First-principles data

crystal, symmetry, system, functional, remark, result, experiment
AuNiO₂, P4̄m2, -, DFT-PBEsol, -, cell volume per atom 12 Å³/atom, -
Ti4SeTe7, P3m1, -, rev-vdW-DF2, -, mass per unit volume 6.043 g/cm³; mean nearest-neighbour distance 2.753 Å; cell parameter a 3.709 Å; c-axis length 26.84 Å; average Ti-site bond length (6 nearest neighbors) 2.764 Å, -
PbGa, I4̄m2, -, DFT-PBE, -, formation energy from the elements 0.2 eV/atom, -
Ti₅Nb₂NiSi₈, Pm, -, DFT-r2SCAN, -, DOS within ~0.4 eV of E_F 0.450 states/eV per atom, -
RuPdGe₂, P2₁, -, revPBE, doubtful: it includes the strain energy of another functional's geometry, formation energy from the elements -0.3 eV/atom, -
CaCd₅O₆, P6̄2m, -, MACE-MPA-0 (machine-learned potential), -, lowest ω_opt(Γ) (< 0 if imaginary) 65.98 cm-1, -
Cs₃ZnBr₅, I4/mcm, -, DFT-r2SCAN, -, average electron effective mass 0.41 m₀, -
Fe₂CoPd, R3m, -, WC, -, DOS within ~0.2 eV of E_F 0.911 states/eV per atom; average band velocity magnitude at E_F 2.825 10⁵ m/s; spin polarisation of the electronic states near the Fermi level -63.73 %; largest local spin magnetic moment μ_spin 2.829 μB, -
Ni₂GeSi, Pmc2₁, -, DFT-r2SCAN, -, cell volume per atom 13 Å³/atom, -
PtGeSeTe, P4/mmm, -, DFT-r2SCAN, -, DOS within ~0.2 eV of E_F 0.352 states/eV per atom; average band velocity magnitude at E_F 10.51 10⁵ m/s, -
NiAs₂ (nickel diarsenide), Fm3̄m, +1.5% uniaxial deformation along [110], DFT-PBE, without LO-TO splitting, top zone-centre optical mode 174 cm-1, -
ZrTiSi₄, Pmmn, -, DFT-r2SCAN, -, calculated E_g 0.0 eV, -
CaCuAlSb₂, P3m1, "(0001) biaxial strain, ε = +0.75%", DFT-PBEsol, -, cell volume per atom 25 Å³/atom, -
NbTa₃, P2/m, -, DFT-PBEsol, -, mass per unit volume 14.96 g/cm³; mean nearest-neighbour distance 2.827 Å; cell parameter a 2.837 Å; b 4.635 Å; c-axis length 5.450 Å; angle between the a and c axes of the conventional cell 100.1 degrees, -
CdZn₂S₃, P3m1, "(0001) biaxial strain, ε = +0.8%", DFT-PBEsol, -, average electron effective mass 0.15 m₀, -
1T-platinum diselenide, P3̄m1, -, rev-vdW-DF2, -, cell volume per atom 21 Å³/atom, volume = 20.18 Å³/atom (diffraction)